| Compound | Space group | System | Functional | Remark | Result | observed |
|---|---|---|---|---|---|---|
| rhombohedral K2Pb3P | R-3m | - | DFT-PBE | doubtful: the cell and its end members may not have kept one structure | energy of mixing from KPb2 and KP2 in the Fd-3m structure -26.00 meV/atom | - |
| ordered W0.5Mo0.5Se0.5S0.5Te | - | 2D form | revPBE | doubtful | ionization energy 5.4 eV | - |
| hexagonal PtAu | P-6m2 | - | r²SCAN+rVV10 | doubtful | density of states within about 0.2 eV of the Fermi level 0.455 states/eV per atom | - |
| cubic SrPd3O4 | Pm-3n | N_O center, 1 in 16 | SevenNet-l3i5 (machine-learned potential) | - | substitution energy 2.8 eV | - |
| orthorhombic CuAgCr2Ti2S8 | Imm2 | - | BLYP | doubtful: it includes the strain energy of another functional's geometry | energy of formation -0.9 eV/atom | - |
| monoclinic HfTi2VO8 | P2 | - | DFT-r2SCAN | - | net moment 0.1 μB/atom | - |
| tetragonal ScSi2TaO8 | I-4m2 | Sb_Si center (site 1 of 2), 1 in 6 | DFT-r2SCAN | doubtful: the moment doesn't fit the electron count, so bands are partly filled on this k-mesh | net spin moment of the cell 0.777 μB; largest spin moment on one atom 0.177 μB | - |
| trigonal CaV2As2 | P-3m1 | - | AM05 | - | density of states within about 0.2 eV of the Fermi level 0.489 states/eV per atom | - |
| trigonal InGaNAs (11-20) surface | P3m1 | 3.8 Å film | DFT (LDA) | - | electron affinity 4.0 eV | - |
| cubic TiC (001) surface | - | 8.6 Å film | DFT (LDA) | - | density of states within about 0.2 eV of the Fermi level 0.182 states/eV per atom | - |
| LiGaS2 | Pmn21 | neutral S vacancy (next to 1 Ga and 3 Li), 32-atom cell | DFT-PBEsol | - | calculated widest gap near the Fermi level 2.045 eV; calculated gap between filled and empty levels 2.045 eV | undoped LiGaS2 (orthorhombic Pna21): band gap = 4.15 eV (single crystal, optical absorption) |
| trigonal B2CTe | P3m1 | 2D form, 1 layer | rev-vdW-DF2 | - | energy of formation 0.9 eV/atom | - |
| NbGe2 | P3212 | neutral Ge vacancy, 27-atom cell | DFT-PBE | doubtful: the average over energy may be far from the value at the Fermi level itself, and can even change the other way | density of states within about 0.4 eV of the Fermi level 0.404 states/eV per atom | - |
| orthorhombic ordered Sn0.5Si0.5O2 (100) surface | Pmn2_1 | 7.4 Å film | DFT-PBEsol | - | surface energy 1.6 J/m2 | - |
| Ta4Cr3WN8 | P-6m2 | - | PET-OMat-S (machine-learned potential) | - | elastic Debye temperature 562.7 K | - |
| monoclinic ordered Ga0.5Al0.5As0.5P0.5 (010) surface | Cm | 5.9 Å film | DFT-PBE | doubtful: it includes the strain energy of another functional's geometry | surface energy 0.8 J/m2 | - |
| monoclinic KAgSb2S4 (100) surface | C2 | 6.8 Å film | PBE+D4 | doubtful: it includes the strain energy of another functional's geometry | surface energy 0.2 J/m2 | - |
| tetragonal ordered Zr0.5Ti0.5N (110) surface | P4/mmm | 8.8 Å film | BLYP | - | work function 1.8 eV | - |
| GaAl2Sb3 | Imm2 | (010) surface, 6.5 Å film | LAK | - | electron affinity 4.5 eV | - |
| chalcopyrite CuInS2 | I-42d | (110) surface, 5.9 Å film | DFT-PBE | - | surface energy 0.4 J/m2 | - |
| monoclinic TaW (100) surface | C2/m | 6.4 Å film | PW91 | - | calculated band gap 0.0 eV | - |
| CuPt-ordered InP0.5As0.5 (11-20) surface | - | 6.3 Å film | DFT-PBEsol | - | electron affinity 4.6 eV | - |
| monoclinic NbO2 (100) surface | C2/m | 6.1 Å film | MACE-MPA-0 (machine-learned potential) | - | surface energy 1.0 J/m2 | - |
| monoclinic Ta3Ti2C5 | C2/m | Nb_Ta center (site 1 of 2), 11.1% Nb | DFT-PBEsol | - | lattice constant a 10.29 Å; lattice constant b 3.107 Å; lattice constant c 7.601 Å; mean distance from the doped site to its 6 nearest neighbours 2.211 Å; change in volume per atom -0.012 % | - |